Relaxed structures from a DFT study of Ag on Mo's site in MoSe2 (P63/mmc)

They can include metastable forms and reference structures, such as a clean host or a free molecule. Learned potentials proposed many of the starting structures, and made any amorphous part.

A periodic cell (AgMo17Se36, atomic moments summing to 0.7 μB), relaxed in r2SCAN+rVV10 with forces of up to 0.13 eV/Å left:
54
Lattice="9.916 0 0 4.958 8.5875 0 0 0 13.0926" pbc="T T T"
Se 1.912 0.783 1.501
Se 5.044 0.919 1.601
Se 3.283 3.774 1.638
Se 6.612 3.814 1.612
Se 9.9 3.952 1.563
Se 4.996 6.68 1.626
Se 8.334 6.657 1.557
Se 11.619 6.672 1.602
Se 8.308 0.98 1.654
Ag 10.168 1.743 3.265
Mo 3.372 1.811 3.259
Mo 6.604 1.926 3.282
Mo 4.963 4.754 3.271
Mo 8.213 4.84 3.276
Mo 11.529 4.796 3.271
Mo 6.748 7.528 3.281
Mo 9.97 7.6 3.27
Mo 13.236 7.614 3.27
Se 5.021 0.916 4.942
Se 3.281 3.765 4.898
Se 6.608 3.819 4.939
Se 4.991 6.676 4.918
Se 11.62 6.674 4.937
Se 1.894 0.778 5.024
Se 8.249 0.946 4.966
Se 9.903 3.942 4.972
Se 8.344 6.652 4.988
Se 3.312 1.912 8.161
Se 6.615 1.914 8.16
Se 9.924 1.912 8.157
Se 4.957 4.775 8.159
Se 8.264 4.773 8.159
Se 11.572 4.776 8.156
Se 6.612 7.633 8.163
Se 9.923 7.639 8.161
Se 13.225 7.64 8.159
Mo 1.663 0.96 9.817
Mo 4.968 0.962 9.818
Mo 8.274 0.963 9.816
Mo 3.31 3.824 9.816
Mo 6.615 3.825 9.818
Mo 9.924 3.826 9.815
Mo 4.962 6.685 9.818
Mo 8.271 6.684 9.816
Mo 11.579 6.686 9.817
Se 3.312 1.912 11.475
Se 6.618 1.912 11.475
Se 9.923 1.914 11.475
Se 4.957 4.774 11.476
Se 8.266 4.773 11.472
Se 11.571 4.775 11.475
Se 6.613 7.632 11.47
Se 9.923 7.635 11.473
Se 13.224 7.641 11.477

A periodic cell (AgMo17Se36, atomic moments summing to 0.7 μB), relaxed in r2SCAN+rVV10 with forces of up to 0.16 eV/Å left:
54
Lattice="9.916 0 0 4.958 8.5875 0 0 0 13.0926" pbc="T T T"
Se 1.885 0.782 1.471
Se 9.91 4.059 1.477
Se 8.335 6.687 1.498
Se 5.059 0.949 1.577
Se 3.322 3.804 1.585
Se 6.652 3.795 1.602
Se 4.979 6.67 1.594
Se 11.636 6.734 1.575
Se 8.374 0.984 1.727
Ag 10.307 2.107 3.109
Mo 3.371 1.837 3.207
Mo 4.988 4.756 3.245
Mo 11.56 4.825 3.201
Mo 6.719 7.486 3.235
Mo 9.949 7.628 3.24
Mo 6.614 1.907 3.29
Mo 8.221 4.901 3.255
Mo 13.248 7.584 3.29
Se 3.29 3.782 4.85
Se 1.774 0.835 4.891
Se 4.982 0.936 4.92
Se 6.64 3.822 4.921
Se 9.898 3.972 4.91
Se 5.006 6.656 4.915
Se 11.584 6.666 4.92
Se 8.175 0.868 5.013
Se 8.328 6.704 4.974
Se 3.304 1.904 8.134
Se 6.611 1.905 8.13
Se 9.919 1.905 8.133
Se 4.953 4.765 8.136
Se 8.261 4.767 8.134
Se 11.569 4.768 8.133
Se 6.609 7.631 8.137
Se 9.918 7.633 8.136
Se 13.222 7.632 8.13
Mo 1.659 0.956 9.796
Mo 4.964 0.958 9.792
Mo 8.269 0.956 9.788
Mo 3.308 3.816 9.794
Mo 6.614 3.817 9.792
Mo 9.921 3.82 9.791
Mo 4.96 6.679 9.792
Mo 8.268 6.681 9.792
Mo 11.577 6.68 9.791
Se 6.614 1.903 11.449
Se 8.262 4.767 11.446
Se 6.608 7.627 11.448
Se 9.92 7.63 11.447
Se 13.221 7.633 11.45
Se 3.307 1.903 11.454
Se 9.914 1.906 11.45
Se 4.955 4.766 11.45
Se 11.567 4.77 11.451

A periodic cell (AgMo17Se36, charge -1, atomic moments summing to 3.2 μB), relaxed in r2SCAN+rVV10 with forces of up to 0.15 eV/Å left:
54
Lattice="9.916 0 0 4.958 8.5875 0 0 0 13.0926" pbc="T T T"
Se 9.906 3.999 1.541
Se 8.313 6.718 1.549
Se 1.779 0.861 1.558
Se 4.991 0.954 1.566
Se 8.272 0.951 1.633
Se 3.298 3.812 1.63
Se 6.639 3.827 1.619
Se 4.981 6.678 1.611
Se 11.58 6.719 1.565
Mo 3.384 1.865 3.261
Mo 6.565 1.91 3.262
Ag 10.128 2.07 3.254
Mo 4.973 4.774 3.261
Mo 8.247 4.899 3.261
Mo 11.572 4.87 3.259
Mo 6.689 7.541 3.262
Mo 13.214 7.577 3.26
Mo 9.94 7.654 3.261
Se 8.274 0.948 4.889
Se 3.295 3.813 4.891
Se 6.64 3.827 4.904
Se 4.979 6.678 4.912
Se 1.775 0.864 4.963
Se 4.989 0.951 4.958
Se 9.91 3.998 4.975
Se 8.314 6.718 4.974
Se 11.583 6.717 4.954
Se 3.307 1.907 8.146
Se 6.614 1.906 8.145
Se 9.918 1.908 8.144
Se 4.957 4.767 8.143
Se 8.262 4.768 8.148
Se 11.57 4.769 8.146
Se 6.609 7.63 8.148
Se 9.919 7.634 8.149
Se 13.224 7.634 8.144
Mo 1.657 0.956 9.805
Mo 4.964 0.958 9.805
Mo 8.27 0.957 9.805
Mo 3.31 3.817 9.805
Mo 6.613 3.817 9.805
Mo 9.921 3.819 9.805
Mo 4.961 6.678 9.804
Mo 8.267 6.681 9.805
Mo 11.576 6.681 9.805
Se 3.306 1.905 11.465
Se 6.615 1.905 11.466
Se 9.919 1.907 11.466
Se 4.958 4.767 11.466
Se 8.261 4.768 11.461
Se 11.571 4.769 11.463
Se 6.61 7.63 11.461
Se 9.92 7.631 11.461
Se 13.224 7.633 11.464

A periodic cell (AgMo17Se36, charge -2, atomic moments summing to 2.5 μB), relaxed in r2SCAN+rVV10:
54
Lattice="9.916 0 0 4.958 8.5875 0 0 0 13.0926" pbc="T T T"
Se 4.965 0.927 1.549
Se 1.774 0.907 1.586
Se 8.136 0.879 1.562
Se 3.287 3.806 1.642
Se 6.635 3.816 1.631
Se 9.939 3.966 1.571
Se 4.967 6.69 1.626
Se 8.285 6.695 1.587
Se 11.55 6.71 1.556
Ag 9.764 1.834 3.271
Mo 3.417 1.86 3.272
Mo 6.522 1.874 3.269
Mo 4.962 4.771 3.27
Mo 8.268 4.85 3.274
Mo 11.581 4.889 3.267
Mo 6.668 7.589 3.267
Mo 9.928 7.647 3.271
Mo 13.157 7.569 3.273
Se 3.285 3.808 4.898
Se 6.633 3.816 4.91
Se 4.968 6.691 4.915
Se 1.775 0.91 4.954
Se 4.97 0.925 4.993
Se 8.136 0.879 4.979
Se 9.935 3.966 4.971
Se 8.283 6.699 4.953
Se 11.548 6.703 4.984
Se 11.569 4.771 8.15
Se 3.307 1.909 8.153
Se 6.613 1.908 8.155
Se 9.92 1.911 8.155
Se 4.96 4.773 8.153
Se 8.267 4.772 8.15
Se 6.612 7.636 8.151
Se 9.915 7.637 8.156
Se 13.224 7.637 8.152
Mo 1.663 0.957 9.815
Mo 4.963 0.961 9.818
Mo 8.27 0.959 9.815
Mo 3.312 3.821 9.816
Mo 6.618 3.822 9.815
Mo 9.922 3.827 9.816
Mo 4.965 6.685 9.816
Mo 8.266 6.682 9.815
Mo 11.577 6.682 9.813
Se 3.305 1.907 11.481
Se 6.616 1.907 11.48
Se 9.92 1.91 11.476
Se 4.962 4.771 11.478
Se 8.265 4.771 11.479
Se 11.571 4.772 11.478
Se 6.613 7.636 11.48
Se 9.919 7.63 11.475
Se 13.223 7.635 11.476

A periodic cell (AgMo17Se36, charge -3, atomic moments summing to 1.6 μB), relaxed in r2SCAN+rVV10 with forces of up to 0.10 eV/Å left:
54
Lattice="9.916 0 0 4.958 8.5875 0 0 0 13.0926" pbc="T T T"
Se 1.837 0.886 1.546
Se 4.983 0.929 1.545
Se 11.563 6.704 1.546
Se 8.146 0.946 1.579
Se 3.274 3.809 1.649
Se 6.597 3.854 1.605
Se 9.917 3.881 1.614
Se 4.974 6.727 1.638
Se 8.312 6.676 1.582
Ag 9.964 1.543 3.267
Mo 3.437 1.867 3.277
Mo 6.499 1.942 3.263
Mo 4.949 4.797 3.266
Mo 8.233 4.834 3.263
Mo 11.56 4.896 3.269
Mo 6.725 7.601 3.271
Mo 9.953 7.63 3.268
Mo 13.136 7.599 3.27
Se 3.279 3.82 4.896
Se 6.602 3.853 4.915
Se 9.916 3.879 4.92
Se 4.972 6.723 4.902
Se 1.854 0.881 5.008
Se 5.003 0.925 4.994
Se 8.148 0.946 4.955
Se 8.315 6.671 4.953
Se 11.564 6.703 4.991
Se 3.306 1.905 8.148
Se 9.917 1.907 8.149
Se 4.956 4.771 8.145
Se 8.263 4.765 8.142
Se 11.563 4.765 8.14
Se 6.609 7.626 8.146
Se 9.914 7.632 8.149
Se 13.218 7.634 8.143
Se 6.611 1.903 8.15
Mo 1.661 0.948 9.809
Mo 4.961 0.957 9.815
Mo 8.267 0.953 9.811
Mo 3.305 3.819 9.812
Mo 6.613 3.817 9.812
Mo 9.917 3.825 9.813
Mo 4.959 6.681 9.812
Mo 8.263 6.673 9.812
Mo 11.574 6.673 9.809
Se 3.302 1.903 11.478
Se 6.615 1.903 11.481
Se 9.918 1.906 11.472
Se 4.956 4.769 11.478
Se 8.261 4.763 11.481
Se 11.564 4.766 11.481
Se 6.61 7.63 11.477
Se 9.917 7.625 11.474
Se 13.217 7.633 11.476

A periodic cell (AgMo17Se36, charge -3, atomic moments summing to 1.7 μB), relaxed in r2SCAN+rVV10 with forces of up to 0.14 eV/Å left:
54
Lattice="9.916 0 0 4.958 8.5875 0 0 0 13.0926" pbc="T T T"
Se 1.743 0.79 1.547
Se 9.87 4.038 1.471
Se 4.951 0.915 1.611
Se 8.247 6.673 1.599
Se 11.557 6.689 1.615
Se 8.242 0.892 1.657
Se 3.243 3.751 1.657
Se 6.612 3.758 1.66
Se 4.927 6.62 1.652
Ag 10.091 2.114 3.201
Mo 3.307 1.796 3.281
Mo 6.545 1.829 3.299
Mo 4.925 4.708 3.292
Mo 8.249 4.839 3.285
Mo 11.499 4.809 3.275
Mo 6.627 7.505 3.298
Mo 13.174 7.534 3.313
Mo 9.889 7.611 3.291
Se 3.231 3.747 4.906
Se 6.616 3.763 4.92
Se 1.713 0.807 5.015
Se 4.933 0.913 4.971
Se 8.206 0.867 4.987
Se 9.867 3.971 5.05
Se 4.933 6.609 4.951
Se 8.252 6.662 4.981
Se 11.535 6.655 4.97
Se 3.3 1.913 8.157
Se 6.611 1.912 8.155
Se 9.915 1.919 8.164
Se 4.952 4.777 8.164
Se 8.259 4.779 8.158
Se 11.564 4.781 8.157
Se 6.604 7.643 8.156
Se 9.909 7.646 8.162
Se 13.219 7.65 8.15
Mo 1.657 0.959 9.823
Mo 4.958 0.969 9.824
Mo 8.261 0.963 9.822
Mo 3.299 3.822 9.824
Mo 6.612 3.823 9.823
Mo 9.914 3.839 9.825
Mo 4.955 6.692 9.824
Mo 8.255 6.688 9.822
Mo 11.574 6.692 9.82
Se 3.301 1.912 11.492
Se 6.613 1.911 11.493
Se 9.914 1.919 11.484
Se 4.954 4.776 11.484
Se 8.256 4.78 11.485
Se 11.567 4.784 11.486
Se 6.606 7.642 11.489
Se 9.914 7.638 11.483
Se 13.218 7.646 11.489

A periodic cell (AgMo17Se36, charge -4, atomic moments summing to 0.9 μB), relaxed in r2SCAN+rVV10 with forces of up to 0.12 eV/Å left:
54
Lattice="9.916 0 0 4.958 8.5875 0 0 0 13.0926" pbc="T T T"
Se 1.838 0.838 1.486
Se 9.893 3.95 1.547
Se 4.989 0.947 1.592
Se 8.232 0.958 1.615
Se 3.276 3.807 1.649
Se 6.596 3.838 1.61
Se 8.306 6.678 1.582
Se 11.575 6.704 1.559
Se 4.969 6.734 1.657
Mo 3.373 1.853 3.277
Mo 6.549 1.933 3.265
Ag 10.231 1.901 3.292
Mo 4.953 4.788 3.272
Mo 8.225 4.846 3.265
Mo 11.547 4.877 3.268
Mo 6.737 7.601 3.279
Mo 9.952 7.614 3.272
Mo 13.135 7.6 3.281
Se 8.231 0.95 4.93
Se 3.273 3.812 4.896
Se 6.603 3.837 4.92
Se 4.969 6.724 4.904
Se 5.003 0.946 4.953
Se 9.89 3.942 4.987
Se 8.311 6.666 4.961
Se 11.568 6.689 4.987
Se 1.861 0.825 5.087
Se 3.305 1.909 8.143
Se 6.613 1.907 8.143
Se 9.917 1.912 8.148
Se 4.953 4.777 8.143
Se 8.259 4.772 8.14
Se 11.562 4.773 8.139
Se 6.606 7.632 8.141
Se 9.911 7.641 8.147
Se 13.218 7.646 8.132
Mo 1.663 0.949 9.808
Mo 4.96 0.965 9.814
Mo 8.263 0.954 9.809
Mo 3.299 3.82 9.809
Mo 6.611 3.819 9.809
Mo 9.912 3.835 9.811
Mo 4.954 6.689 9.81
Mo 8.255 6.678 9.809
Mo 11.575 6.681 9.807
Se 3.302 1.907 11.479
Se 6.619 1.906 11.485
Se 9.916 1.912 11.47
Se 4.954 4.773 11.474
Se 8.256 4.771 11.479
Se 11.564 4.774 11.478
Se 6.608 7.633 11.478
Se 9.915 7.631 11.472
Se 13.217 7.642 11.48

A periodic cell (AgMo17Se36, charge -3, atomic moments summing to 1.7 μB), relaxed in r2SCAN+rVV10 with forces of up to 0.13 eV/Å left:
54
Lattice="9.916 0 0 4.958 8.5875 0 0 0 13.0926" pbc="T T T"
Se 1.791 0.81 1.523
Se 9.869 4.036 1.502
Se 4.974 0.947 1.591
Se 8.276 0.961 1.643
Se 3.265 3.793 1.648
Se 6.618 3.811 1.631
Se 4.956 6.674 1.632
Se 8.284 6.702 1.569
Se 11.577 6.713 1.595
Mo 3.34 1.832 3.273
Mo 6.558 1.888 3.271
Ag 10.289 2.134 3.265
Mo 4.945 4.757 3.274
Mo 11.521 4.845 3.27
Mo 8.234 4.882 3.269
Mo 6.675 7.54 3.277
Mo 9.916 7.639 3.273
Mo 13.192 7.588 3.282
Se 8.266 0.948 4.92
Se 3.262 3.794 4.896
Se 6.622 3.811 4.91
Se 4.957 6.67 4.924
Se 1.793 0.809 5.034
Se 4.977 0.947 4.956
Se 9.868 4.019 5.024
Se 8.288 6.696 4.976
Se 11.569 6.703 4.953
Se 3.312 1.906 8.15
Se 6.621 1.907 8.15
Se 11.571 4.776 8.149
Se 13.228 7.646 8.144
Se 9.923 1.912 8.158
Se 4.959 4.773 8.158
Se 8.269 4.774 8.15
Se 6.614 7.638 8.152
Se 9.918 7.641 8.156
Mo 1.67 0.957 9.818
Mo 4.97 0.965 9.82
Mo 8.271 0.958 9.818
Mo 3.308 3.816 9.818
Mo 6.622 3.82 9.817
Mo 9.925 3.834 9.818
Mo 4.964 6.689 9.819
Mo 8.266 6.682 9.818
Mo 11.584 6.688 9.815
Se 3.31 1.905 11.489
Se 6.625 1.907 11.491
Se 9.922 1.914 11.479
Se 4.961 4.771 11.478
Se 8.268 4.773 11.483
Se 11.573 4.778 11.485
Se 6.617 7.638 11.486
Se 9.923 7.631 11.479
Se 13.226 7.643 11.487

A periodic cell (AgMo37Se76, charge -3, atomic moments summing to 1.7 μB), relaxed in r2SCAN+rVV10 with forces of up to 0.15 eV/Å left:
114
Lattice="-11.5687 -8.5875 0 -13.2214 5.725 0 -6.6107 0 -13.0926" pbc="T T T"
Se -8.479 0.842 -11.598
Se -16.414 -7.673 -11.51
Se -24.756 -4.759 -11.484
Se -21.438 -4.773 -11.463
Se -14.908 -4.769 -11.452
Se -18.157 -4.601 -11.515
Se -26.398 -1.913 -11.488
Se -23.108 -1.899 -11.484
Se -13.265 -1.911 -11.483
Se -9.993 -1.94 -11.491
Se -19.834 -1.83 -11.489
Se -16.53 -1.823 -11.501
Se -24.819 0.947 -11.481
Se -11.638 0.942 -11.49
Se -21.493 0.999 -11.483
Se -18.195 1.015 -11.479
Se -14.88 0.983 -11.49
Se -16.481 3.816 -11.488
Se -19.846 3.898 -11.44
Ag -18.348 -6.773 -9.814
Mo -14.774 -6.687 -9.806
Mo -26.406 -3.815 -9.817
Mo -23.107 -3.808 -9.824
Mo -13.242 -3.811 -9.817
Mo -19.812 -3.713 -9.83
Mo -16.507 -3.673 -9.82
Mo -24.758 -0.964 -9.82
Mo -11.625 -0.967 -9.821
Mo -8.398 -0.989 -9.812
Mo -21.482 -0.9 -9.822
Mo -18.181 -0.888 -9.821
Mo -14.891 -0.905 -9.82
Mo -23.181 1.894 -9.819
Mo -16.512 1.924 -9.818
Mo -13.246 1.923 -9.819
Mo -10.002 1.871 -9.836
Mo -19.846 1.96 -9.818
Mo -18.087 4.766 -9.82
Se -21.434 -4.779 -8.196
Se -14.906 -4.761 -8.177
Se -11.597 -4.782 -8.157
Se -23.106 -1.902 -8.16
Se -13.264 -1.908 -8.155
Se -19.834 -1.838 -8.158
Se -6.622 -1.83 -8.193
Se -11.624 0.947 -8.158
Se -21.494 0.995 -8.158
Se -18.194 1.013 -8.158
Se -13.183 3.829 -8.157
Se -16.383 -7.676 -8.093
Se -18.157 -4.618 -8.145
Se -10.002 -1.95 -8.147
Se -26.385 -1.915 -8.144
Se -16.53 -1.821 -8.139
Se -8.449 0.847 -8.08
Se -14.879 0.983 -8.148
Se -16.483 3.82 -8.145
Se -18.177 -6.679 -4.945
Se -14.871 -6.68 -4.941
Se -11.567 -6.678 -4.924
Se -23.136 -3.814 -4.933
Se -19.834 -3.815 -4.94
Se -16.525 -3.817 -4.942
Se -13.218 -3.818 -4.932
Se -9.918 -3.819 -4.928
Se -21.487 -0.956 -4.931
Se -18.181 -0.954 -4.936
Se -14.871 -0.955 -4.931
Se -11.569 -0.956 -4.933
Se -8.265 -0.956 -4.941
Se -4.957 -0.952 -4.944
Se -19.833 1.91 -4.934
Se -16.526 1.909 -4.933
Se -13.22 1.911 -4.934
Se -9.915 1.91 -4.941
Se -14.873 4.774 -4.933
Mo -13.225 -7.633 -3.267
Mo -21.486 -4.769 -3.27
Mo -18.177 -4.767 -3.282
Mo -14.873 -4.771 -3.274
Mo -11.569 -4.769 -3.263
Mo -8.262 -4.774 -3.273
Mo -23.134 -1.909 -3.264
Mo -19.834 -1.907 -3.273
Mo -16.527 -1.911 -3.276
Mo -13.22 -1.912 -3.269
Mo -9.916 -1.908 -3.272
Mo -6.609 -1.905 -3.273
Mo -18.18 0.955 -3.274
Mo -14.872 0.956 -3.272
Mo -11.567 0.956 -3.274
Mo -8.263 0.952 -3.282
Mo -4.954 0.954 -3.281
Mo -16.527 3.82 -3.274
Mo -13.219 3.819 -3.275
Se -14.878 -6.679 -1.608
Se -11.569 -6.68 -1.601
Se -23.136 -3.815 -1.601
Se -19.829 -3.817 -1.614
Se -16.526 -3.818 -1.614
Se -13.221 -3.817 -1.601
Se -9.914 -3.816 -1.604
Se -6.611 -3.816 -1.611
Se -21.483 -0.955 -1.602
Se -18.178 -0.954 -1.614
Se -14.876 -0.954 -1.614
Se -11.568 -0.952 -1.61
Se -8.261 -0.952 -1.615
Se -4.956 -0.951 -1.612
Se -16.526 1.91 -1.614
Se -13.219 1.912 -1.611
Se -9.912 1.907 -1.616
Se -6.61 1.91 -1.622
Se -14.875 4.772 -1.606

A periodic cell (AgMo37Se76, charge -1, atomic moments summing to 3.4 μB), relaxed in r2SCAN+rVV10:
114
Lattice="-11.5687 -8.5875 0 -13.2214 5.725 0 -6.6107 0 -13.0926" pbc="T T T"
Se -16.367 -7.705 -11.541
Se -24.762 -4.782 -11.482
Se -21.453 -4.778 -11.455
Se -14.907 -4.787 -11.454
Se -18.182 -4.657 -11.498
Se -26.38 -1.938 -11.494
Se -23.114 -1.91 -11.48
Se -19.835 -1.855 -11.487
Se -16.527 -1.863 -11.488
Se -13.245 -1.928 -11.48
Se -9.96 -1.938 -11.49
Se -24.802 0.94 -11.479
Se -11.624 0.925 -11.496
Se -8.415 0.889 -11.539
Se -21.491 0.973 -11.482
Se -18.185 0.977 -11.481
Se -14.876 0.955 -11.485
Se -19.834 3.839 -11.461
Se -16.482 3.788 -11.49
Ag -18.177 -7.006 -9.831
Mo -14.774 -6.727 -9.818
Mo -26.408 -3.836 -9.818
Mo -23.123 -3.818 -9.818
Mo -13.233 -3.83 -9.817
Mo -19.826 -3.728 -9.816
Mo -16.535 -3.731 -9.816
Mo -24.765 -0.967 -9.818
Mo -11.601 -0.973 -9.819
Mo -8.338 -0.998 -9.821
Mo -21.484 -0.924 -9.818
Mo -18.18 -0.921 -9.818
Mo -14.876 -0.939 -9.818
Mo -23.159 1.898 -9.818
Mo -19.839 1.922 -9.819
Mo -16.516 1.903 -9.818
Mo -13.233 1.899 -9.818
Mo -10.015 1.868 -9.82
Mo -18.104 4.725 -9.82
Se -21.454 -4.78 -8.18
Se -14.906 -4.788 -8.18
Se -11.58 -4.785 -8.157
Se -23.114 -1.91 -8.156
Se -13.244 -1.928 -8.156
Se -21.49 0.974 -8.156
Se -18.185 0.979 -8.156
Se -14.876 0.955 -8.151
Se -19.834 3.841 -8.18
Se -13.194 3.806 -8.154
Se -16.375 -7.701 -8.104
Se -18.183 -4.65 -8.129
Se -26.38 -1.937 -8.142
Se -19.835 -1.853 -8.147
Se -16.526 -1.861 -8.146
Se -9.958 -1.936 -8.149
Se -11.622 0.925 -8.142
Se -8.407 0.894 -8.108
Se -16.483 3.79 -8.147
Se -18.178 -6.679 -4.939
Se -14.871 -6.678 -4.932
Se -11.568 -6.678 -4.927
Se -23.136 -3.815 -4.932
Se -19.833 -3.817 -4.938
Se -16.525 -3.816 -4.938
Se -13.22 -3.817 -4.931
Se -9.918 -3.817 -4.929
Se -21.486 -0.955 -4.931
Se -18.179 -0.954 -4.934
Se -14.872 -0.955 -4.931
Se -11.569 -0.955 -4.93
Se -8.264 -0.956 -4.934
Se -4.958 -0.956 -4.934
Se -19.832 1.909 -4.933
Se -16.526 1.908 -4.932
Se -13.221 1.909 -4.932
Se -9.916 1.91 -4.934
Se -14.873 4.772 -4.931
Mo -13.22 -7.633 -3.269
Mo -21.484 -4.769 -3.272
Mo -18.177 -4.769 -3.279
Mo -14.873 -4.769 -3.273
Mo -11.568 -4.769 -3.266
Mo -8.263 -4.77 -3.274
Mo -23.136 -1.908 -3.269
Mo -19.831 -1.908 -3.274
Mo -16.526 -1.909 -3.274
Mo -13.22 -1.909 -3.27
Mo -9.915 -1.908 -3.271
Mo -6.61 -1.908 -3.272
Mo -18.179 0.955 -3.273
Mo -14.873 0.955 -3.272
Mo -11.568 0.955 -3.273
Mo -8.262 0.954 -3.277
Mo -4.957 0.954 -3.276
Mo -16.526 3.817 -3.273
Mo -13.22 3.817 -3.273
Se -14.876 -6.678 -1.613
Se -11.568 -6.678 -1.606
Se -23.137 -3.818 -1.611
Se -19.829 -3.817 -1.615
Se -16.527 -3.817 -1.614
Se -13.222 -3.817 -1.607
Se -9.915 -3.816 -1.607
Se -6.612 -3.817 -1.613
Se -21.482 -0.953 -1.612
Se -18.178 -0.954 -1.615
Se -14.875 -0.954 -1.613
Se -11.568 -0.953 -1.611
Se -8.262 -0.953 -1.613
Se -4.958 -0.953 -1.614
Se -16.527 1.909 -1.613
Se -13.22 1.909 -1.612
Se -9.914 1.908 -1.615
Se -6.61 1.91 -1.619
Se -14.873 4.77 -1.611

A periodic cell (AgMo37Se76, charge +1), relaxed in r2SCAN+rVV10:
114
Lattice="-11.5687 -8.5875 0 -13.2214 5.725 0 -6.6107 0 -13.0926" pbc="T T T"
Se -16.478 -7.694 -11.479
Se -24.767 -4.783 -11.486
Se -21.458 -4.782 -11.453
Se -14.885 -4.798 -11.47
Se -18.183 -4.575 -11.523
Se -26.405 -1.936 -11.483
Se -23.131 -1.923 -11.487
Se -16.513 -1.867 -11.495
Se -13.216 -1.942 -11.48
Se -9.934 -1.937 -11.501
Se -19.842 -1.832 -11.501
Se -24.786 0.934 -11.488
Se -14.854 0.943 -11.486
Se -11.602 0.917 -11.506
Se -8.332 0.875 -11.472
Se -21.491 0.958 -11.482
Se -18.164 0.961 -11.49
Se -19.807 3.78 -11.495
Se -16.495 3.779 -11.488
Mo -14.857 -6.749 -9.827
Ag -18.571 -6.391 -9.816
Mo -13.214 -3.854 -9.822
Mo -26.416 -3.843 -9.823
Mo -23.13 -3.823 -9.819
Mo -19.822 -3.688 -9.815
Mo -16.477 -3.746 -9.821
Mo -8.256 -1.068 -9.829
Mo -24.766 -0.967 -9.821
Mo -14.859 -0.961 -9.822
Mo -11.573 -0.971 -9.821
Mo -21.497 -0.947 -9.821
Mo -18.175 -0.932 -9.82
Mo -9.995 1.833 -9.814
Mo -23.149 1.9 -9.821
Mo -19.819 1.894 -9.823
Mo -16.503 1.882 -9.823
Mo -13.209 1.895 -9.822
Mo -18.155 4.704 -9.823
Se -16.491 -7.694 -8.178
Se -21.462 -4.781 -8.179
Se -14.886 -4.801 -8.175
Se -11.564 -4.79 -8.154
Se -26.411 -1.935 -8.162
Se -23.131 -1.921 -8.153
Se -13.216 -1.943 -8.163
Se -14.854 0.943 -8.159
Se -8.349 0.881 -8.155
Se -21.49 0.959 -8.161
Se -18.165 0.963 -8.154
Se -19.81 3.784 -8.156
Se -16.495 3.778 -8.159
Se -13.201 3.804 -8.157
Se -18.185 -4.552 -8.094
Se -16.513 -1.867 -8.147
Se -9.927 -1.929 -8.144
Se -19.843 -1.827 -8.136
Se -11.608 0.916 -8.135
Se -18.177 -6.678 -4.938
Se -14.872 -6.682 -4.936
Se -11.566 -6.678 -4.931
Se -23.135 -3.815 -4.933
Se -19.832 -3.812 -4.933
Se -16.523 -3.816 -4.931
Se -13.221 -3.819 -4.933
Se -9.915 -3.818 -4.931
Se -21.484 -0.953 -4.931
Se -18.177 -0.954 -4.931
Se -14.873 -0.954 -4.934
Se -11.568 -0.955 -4.934
Se -8.26 -0.954 -4.935
Se -4.955 -0.955 -4.936
Se -19.831 1.907 -4.932
Se -16.525 1.909 -4.933
Se -13.22 1.911 -4.933
Se -9.916 1.909 -4.937
Se -14.872 4.772 -4.932
Mo -13.219 -7.631 -3.274
Mo -21.483 -4.769 -3.275
Mo -18.177 -4.769 -3.277
Mo -14.871 -4.773 -3.274
Mo -11.567 -4.769 -3.272
Mo -8.26 -4.771 -3.273
Mo -23.134 -1.907 -3.271
Mo -19.83 -1.906 -3.273
Mo -16.523 -1.907 -3.273
Mo -13.22 -1.908 -3.276
Mo -9.913 -1.906 -3.276
Mo -6.607 -1.908 -3.275
Mo -18.176 0.955 -3.275
Mo -14.871 0.955 -3.275
Mo -11.566 0.955 -3.276
Mo -8.26 0.956 -3.278
Mo -4.955 0.954 -3.278
Mo -16.525 3.818 -3.274
Mo -13.217 3.82 -3.274
Se -14.874 -6.682 -1.615
Se -11.567 -6.679 -1.612
Se -23.134 -3.816 -1.613
Se -19.831 -3.817 -1.616
Se -16.525 -3.819 -1.616
Se -13.222 -3.815 -1.615
Se -9.914 -3.814 -1.616
Se -6.609 -3.818 -1.615
Se -21.483 -0.955 -1.611
Se -18.177 -0.953 -1.615
Se -14.872 -0.953 -1.616
Se -11.566 -0.954 -1.619
Se -8.261 -0.952 -1.618
Se -4.957 -0.954 -1.617
Se -16.524 1.909 -1.616
Se -13.219 1.909 -1.617
Se -9.914 1.909 -1.619
Se -6.61 1.909 -1.62
Se -14.872 4.773 -1.616
